First-principles data

Within r2SCAN+U, Ca12Fe4Al4Zr7GeSi4O48 (space group P1, No. 1) is found to have a formation energy of -3.27 eV/atom. Within hybrid DFT (HSE06), BaY2O4 (space group Pnma, No. 62) is found to have a formation energy of -3.41 eV/atom. Within DFT (r2SCAN), VMoC (space group P3m1, No. 156) is found to have a formation energy of -0.34 eV/atom. Within DFT (r2SCAN), LiPdAu2O4 (space group C2/m) is found to have a formation energy of -0.69 eV/atom. Within DFT (r2SCAN), Ta2NbW8 (space group C2/m, No. 12) is found to have a formation energy of -0.07 eV/atom. Within r2SCAN+rVV10, Ga2SnTe (space group I-42d, No. 122) is found to have a formation energy of -0.17 eV/atom. Within DFT (r2SCAN), YCu6Ga6 (space group Immm) is found to have a formation energy of -0.30 eV/atom. CeTi2O6 (space group C2/m) was studied in DFT (r2SCAN), where its formation energy equals -3.45 eV/atom. When CeTi2O6 (C2/m) is measured, the formation enthalpy is -2949 kJ/mol (298 K, oxide melt drop solution calorimetry). Li2ScIn2 (space group R-3m, No. 166) was studied in DFT (r2SCAN), where its formation energy equals -0.30 eV/atom. Within DFT (r2SCAN), SrCo2O4 (space group P2_1/m, No. 11) is found to have a formation energy of -1.84 eV/atom. Within r2SCAN+rVV10, Ca5BC4Cl3 (space group Cmcm, No. 63) is found to have a formation energy of -1.19 eV/atom. SmInS3 (space group Pmc2_1, No. 26) was studied in hybrid DFT (HSE06), where its formation energy equals -1.50 eV/atom. NbMn2 (space group P63/mmc) was studied in DFT (r2SCAN), where its formation energy equals -0.06 eV/atom. Experimentally, it has a formation enthalpy of -45.2 kJ/mol (at 298 K, by drop calorimetry). Ba2NbO4 (space group I4/mmm, No. 139) was studied in DFT (PBEsol), where its formation energy equals -2.86 eV/atom. Within r2SCAN+rVV10, La2Pt3Ge (space group Pmm2, No. 25) is found to have a formation energy of -1.13 eV/atom. Within r2SCAN+rVV10, Nd2CuO4-type La2PdO4 is found to have a formation energy of -2.87 eV/atom. NiZr2N2 (space group I4/mmm, No. 139) was studied in DFT (r2SCAN), where its formation energy equals -1.56 eV/atom. Within r2SCAN+rVV10, ZnC2O4·2H2O (space group C2/c) is found to have a formation energy of -1.24 eV/atom. Within r2SCAN+U, Ni2Mo3O8 (space group P63mc) is found to have a formation energy of -1.67 eV/atom. LiTi3N4 (space group Cmmm, No. 65) was studied in DFT (r2SCAN), where its formation energy equals -1.72 eV/atom. Ca2MoO5 (space group C2, No. 5) was studied in DFT (r2SCAN), where its formation energy equals -2.80 eV/atom. Within HSE06+D3, CdSbP (space group I2_12_12_1, No. 24) is found to have a formation energy of -0.02 eV/atom. ScIn28Ga3O48 (space group P-1, No. 2) was studied in DFT (r2SCAN), where its formation energy equals -1.92 eV/atom. Within r2SCAN+rVV10, rock-salt HfN (space group Fm-3m) (no spin) is found to have a formation energy of -2.00 eV/atom. Measurements on HfN (B1, Fm-3m) find a formation enthalpy of -88.2 kcal/mol (298 K). Within r2SCAN+rVV10, ordered ZnTe0.5S0.5 (space group P-4m2, No. 115) is found to have a formation energy of -0.69 eV/atom. Cu2MgO4 (space group I41/a) was studied in DFT (r2SCAN), where its formation energy equals -1.28 eV/atom. Within r2SCAN+rVV10, ordered Mg0.2Hg0.4Cd0.4Te (space group Cm, No. 8) is found to have a formation energy of -0.47 eV/atom. Within hybrid DFT (HSE06), ordered AgTe1.5S0.5 (space group P2_1/c, No. 14) is found to have a formation energy of -0.05 eV/atom. MnIn15Se16S8 (space group P1, No. 1) was studied in r2SCAN+rVV10, where its formation energy equals -0.61 eV/atom. Within DFT (r2SCAN), Fe11Rh5 (space group P4/mmm, No. 123) is found to have a formation energy of -0.18 eV/atom. Within r2SCAN+rVV10, Cu2PdTe6 (space group P-31m, No. 162) is found to have a formation energy of -0.12 eV/atom. ZrGe3 (space group Cmcm, No. 63) was studied in r2SCAN+rVV10, where its formation energy equals -0.41 eV/atom.